Simulation summary

Ba16LaCu7TaTe7O48 (Cmmm) was studied in r²SCAN, where its B_0 equals 120 GPa. Mg2Hg7Se2S7 (Imm2) was studied in a fit to the RPA's screening (on r²SCAN's bands), where its screening parameter equals 1.18 Å⁻¹. Sc3IrO6 (R-3) was studied in HSE06, where its calculated energy gap equals 3.87 eV. Within HSE06, KCu2NbSe4 (Ama2) is found to have a calculated min. direct gap of 2.25 eV and a calculated electronic band gap E_g with SOC included of 2.22 eV. Within r²SCAN, Rb2LiGdH6 (Fm-3m) is found to have a volume per atom of 16.9 Å³ per atom. Within r²SCANh, Zn15PtTi16O48 (P1) is found to have a ΔE_f of -2.64 eV per atom. Within HSE06, KTb2I7 (C2/m) (remark: 4f levels left out) is found to have a calculated energy gap of 2.89 eV. Within r²SCAN, the (21-30) surface of Hf9W4Se (P63/mmc) is found to have a WF of 3.36 eV. CuGa2O3(OH) (P2_1/m) was studied in r²SCAN+D4, where its density ρ equals 5.73 g cm⁻³ and its E_hull (compound itself excluded from the hull) equals 18 meV atom⁻¹. ordered Hf0.25Ti0.75N (Cmmm) was studied in r²SCAN, where its equilibrium crystal shape (ECS) elongation equals 1.02, its degree of flatness of the equilibrium particle shape equals 1, its weighted surface energy γ̄ (Wulff shape) equals 1.51 J/m², its formation energy at a particle size of 5 nm equals -1.765 eV per atom and its Wulff crystal sphericity equals 0.81. NiPt3Al6 (P-3m1) was studied in r²SCAN, where its B_0 equals 162 GPa. Within r²SCAN, BeAl4B2O10 (P-1) is found to have a ΔE_f of -3.00 eV per atom. Within r²SCAN+rVV10, CsSi (P4_2/nmc) is found to have a shear modulus G of 7 GPa and a tensile modulus of 17 GPa. A (211)-oriented surface of NbPt5Si2 (P4/mcc) was studied in r²SCAN+rVV10 (remark: perhaps lowered by a distortion), where its specific surface energy equals 1.88 J/m². Within r²SCAN, W2SiSe6 (Aem2) is found to have a magnetization M of 0.00 μB/atom. LiTbSe2 (R-3m) was studied in r²SCAN, where its density ρ equals 5.76 g cm⁻³ and its E_hull (compound itself excluded from the hull) equals -50 meV atom⁻¹. Zn4Ga6O12S (I-43m) was studied in r²SCAN, where its ΔE_f equals -1.85 eV per atom. A (01-13)-oriented surface of CsSc2S3 (P-3m1) was studied in r²SCAN, where its specific surface energy equals 0.49 J/m². Within r²SCAN+rVV10, Cs4HfSeS3 (P-43n) is found to have a volume per atom of 38.9 Å³ per atom. Within r²SCAN, Pd5Bi (C2/m) is found to have a shear modulus G of 35 GPa and a tensile modulus of 97 GPa. Ba2PdO3 (Immm) was studied in r²SCAN, where its volume per atom equals 17.5 Å³ per atom. In the lab, Ba2PdO3 (Immm) shows a volume of 17.39 Å³/atom (diffraction). Within r²SCAN, La3GaN (Cmcm) is found to have a calculated energy gap of 0.00 eV. A (01-12)-oriented surface of Ba2SrTeO6 (R-3) was studied in r²SCAN, where its specific surface energy equals 1.03 J/m². Within r²SCAN, ZnSc5GaAl4O16 (P2_1/m) is found to have a magnetization M of 0.00 μB/atom. SrSc2Hf4S12 (P-31m) was studied in a fit to the RPA's screening (on r²SCAN's bands), where its screening parameter equals 1.26 Å⁻¹. NiZn15Si16P32 (P2) was studied in r²SCAN, where its volume per atom equals 18.8 Å³ per atom. Within r²SCAN+rVV10, against HSE06's band edges, a Ge dopant on an As site (Ge_As) in As2O5Te (C2/c) is found to have a donor level below the CBM of 2.42 eV, an acceptor ionization energy of 1.60 eV and a distance of the deepest charge transition level from the closer band edge of 1.60 eV. Within r²SCAN+rVV10, NdNiB (P4/nmm) (remark: 4f moments left out; the magnetic order is undecided) is found to have a maximum local magnetic moment of 0.24 Bohr magnetons, a magnetic polarization J of 0.00 T, an absolute spin polarisation at the Fermi level of 0.00 % and an energy of the lowest non-ferromagnetic order relative to the ferromagnetic state of -1 meV per magnetic atom. Within r²SCAN, CsTi5O8 (Pm) is found to have a ΔE_f of -3.00 eV per atom. Within r²SCAN, Sc2Ru2In (P4/mbm) is found to have a volume per atom of 18.1 Å³ per atom. CaFe4(AsO4)2(SO4)4 (P-1) (gap: HSE06, wavelength: 589, thickness: 500) was studied in r²SCAN+rVV10 with independent particles and HSE06's gap, where its spread in the absorption edge across light polarizations equals 0.02 eV, its linear absorption coefficient at a wavelength of 589 nm equals 0.00 per μm, its theoretical maximum solar cell efficiency for a film 500 nm thick equals 0.2 %, its ε_∞ (IPA) equals 3.19 and its Abbe's number equals 22.1. K5(CN2)2(NH2) (Pccn) was studied in r²SCAN+rVV10, where its density ρ equals 2.13 g cm⁻³, its E_hull (compound itself excluded from the hull) equals 12 meV atom⁻¹ and its atomisation energy per atom equals 4.05 eV per atom.